{"compound": "BaLaZnIn3", "space_group": "P3m1", "method": "HSE12", "K_0 [GPa]": 38}
{"compound": "MgAg2PbS4", "space_group": "P-42m", "method": "PET-OMAD-S (machine-learned potential)", "K_0 [GPa]": 55}
{"compound": "InAlGa2Sb4", "space_group": "I-4", "method": "PET-OMAD-S+D3(BJ) (machine-learned potential)", "K_0 [GPa]": 51}
{"compound": "Co4Mn3Fe", "space_group": "Im-3m", "method": "MEAM (force field)", "K_0 [GPa]": 188}
{"compound": "CdRuPdIn", "space_group": "F-43m", "method": "HSE06", "K_0 [GPa]": 152}
{"compound": "NaCl-type SnAs", "method": "PBEsol", "K_0 [GPa]": 74}
{"compound": "Ag2Cu3Zn", "space_group": "P4/mmm", "method": "PET-OMat-S (machine-learned potential)", "K_0 [GPa]": 111}
{"compound": "B2AsP", "space_group": "P-4m2", "method": "r2SCAN", "K_0 [GPa]": 156}
{"compound": "K2AuCoO4", "space_group": "Pm", "method": "r2SCAN", "K_0 [GPa]": 38}
{"compound": "In5P2As2Sb", "space_group": "R3m", "method": "PBEsol", "K_0 [GPa]": 56}
{"compound": "AuRhO2", "space_group": "P63/mmc", "method": "PBEsol", "K_0 [GPa]": 194}
{"compound": "KSnFI2", "space_group": "P21/m", "method": "SevenNet-l3i5+D3(BJ) (machine-learned potential)", "remark": "doubtful: it relaxed to a cell whose proportions differ from the given one's by over 8%", "K_0 [GPa]": 14}
{"compound": "BaPd2Al", "space_group": "P63/mmc", "method": "PBEsol", "K_0 [GPa]": 59}
{"compound": "wurtzite MgS", "space_group": "P63mc", "system": "initialized in the wurtzite phase", "measured": "MgS (Fm-3m): bulk modulus = 78.9 GPa (powder, high-pressure equation of state)", "method": "PBEsol", "K_0 [GPa]": 58}
{"compound": "ZrPtGa2", "space_group": "Cmcm", "method": "MACE-MPA-0 (machine-learned potential)", "K_0 [GPa]": 139}
{"compound": "Zn6Te5Se", "space_group": "Cm", "method": "Stillinger-Weber (force field)", "K_0 [GPa]": 60}